First-principles data

At the HSE12s level, MgNi2 in Pnma, no. 62 shows an average volume per atom of 12 Å3/atom. As measured, MgNi2 (P63/mmc) has a volume of 13.29 Å³/atom (diffraction).